With HSEsol, we obtain for HgAg3PO4 (space group No. 1) a computed band gap of 2.4 eV.

Calculations on InMg2SbSe2 (space group No. 44) with r2SCAN yield a volume of 30 Å³ per atom.

Calculations on CdMgBaAs2 (space group No. 67) with HSE06+D3 yield a net moment of 0.0 μB per atom.

Calculations on Be2TiC2 (space group No. 164) with r2SCAN yield a volume of 8 Å³ per atom.

With PBE0, we obtain for TaLiCs2O4 (space group No. 223) (remark: without LO-TO splitting) a top optical phonon of 875 cm⁻¹.

Measurements on MnTe (P63/mmc) find an ordered moment of 5 μB (NiAs type, for Mn). With r2SCAN+rVV10, we obtain for alpha-MnTe (space group P63/mmc) a largest atomic moment of 4.35 μB, a magnetisation of 0.00 T and a lead of parallel spins over the best other order of -163 meV per magnetic atom.

Calculations on GeSi2As3 (space group No. 36) with r2SCAN+rVV10 yield a shear modulus of 27 GPa and a Young's modulus of 65 GPa.

With HSE06, we obtain for Ni2Y2O7 (space group No. 227) a strongest infrared line in HSE06 of 562 cm⁻¹, a strength of the strongest infrared line in HSE06 of 5271 km/mol per formula unit, a strength per volume of all the infrared lines in HSE06 of 87.47 km/mol per Å³, a share of the strongest infrared line in the strength of all, in HSE06 of 52 % and a highest vibration at Γ, without the longitudinal shift, in HSE06 of 661 cm⁻¹.

With r2SCAN with the coupling to phonons, we obtain for Na4B5C5 (space group No. 8) a Sommerfeld coefficient γ in r2SCAN of 13.62 mJ/(mol K²).

With r2SCAN, we obtain for a (110) slab of SnZn2Ti (space group No. 123) a work function of 4.0 eV.

Calculations on Be3SiAs2Te2 (space group No. 51) with r2SCAN+rVV10 yield a net moment of 0.0 μB per atom.

When TaCu3Se4 (P-43m) is measured, the band gap is 2.36 eV (powder, optical measurement). Calculations on sulvanite-type TaCu3Se4 with DD-RSH-CAM with spin-orbit coupling yield a computed band gap of 2.8 eV.